r²SCAN gives NiTi [P-3] (+0.5% uniaxial strain along [0001]) a lattice constant a of 7.198 Å, a lattice constant c of 5.354 Å, a density of 6.628 g/cm³, a mean distance to the nearest neighbour of 2.463 Å, a shortest distance from Ti to its first shell of neighbours of 2.388 Å and a longest distance from Ti to its first shell of neighbours of 3.211 Å. Experiment gives unstrained NiTi (phase not stated) a density of 6.45 g/cm³ (near-equiatomic alloy). Experiment gives unstrained NiTi (P-3) a = 7.341, c = 5.27 Å (diffraction).